With G0W0@HSE06, we obtain for melilite-type strontium magnesium disilicate (single point on the r2SCAN geometry) a calculated Eg^dir of 8.51 eV.

Calculations on rutile magnesium fluoride in No. 136 (single point on the r2SCAN geometry) with G0W0@r2SCAN yield a calculated Eg^dir of 12.57 eV. As measured, MgF2 (P42/mnm) has a band gap of 12.4 eV (reflectance).

With HISS, we obtain for FeI2 in P-3m1 (on the r2SCAN+U+rVV10 structure) a calculated Eg^dir of 3.61 eV.

With HSEsol, we obtain for EuBiW2O9 in Pnma a calculated Eg^dir of 2.85 eV.

Calculations on RbPSe6 in No. 29 (r2SCAN+rVV10 optimized structure) with DD-RSH-CAM with spin-orbit coupling yield a calculated Eg^dir of 3.04 eV.

Calculations on tetragonal cesium superoxide with HSEsol yield a calculated Eg^dir of 2.39 eV.

With PBE0, we obtain for thallium tetrathiophosphate (Tl3PS4) in No. 62 a calculated Eg^dir of 3.76 eV. In experiments on Tl3PS4 (Pnma), the band gap is 2.0 eV (from S K emission and absorption edges, error 0.2 eV, X-ray emission and absorption).

With B3LYP, we obtain for zircon lutetium orthovanadate a calculated Eg^dir of 4.78 eV. When LuVO4 (I41/amd) is measured, the band gap is 3.8 eV (single crystal).

With PBE0, we obtain for cubanite (CuFe2S3) in Pnma a calculated Eg^dir of 2.70 eV.

Calculations on 1T-titanium disulfide with hybrid DFT (HSE06) yield a calculated Eg^dir of 1.18 eV.

Calculations on antifluorite sodium selenide (r2SCAN+rVV10 optimized structure) with QSGW with the vertex yield a calculated Eg^dir of 4.56 eV.

Calculations on CdCl2-type cobalt(II) chloride (cell and atomic positions from r²SCAN+U+rVV10) with hybrid DFT (HSE06) yield a calculated Eg^dir of 4.25 eV. In the lab, CoCl2 (R-3m) shows an optical gap of 3.35 eV (single crystal, charge-transfer absorption edge).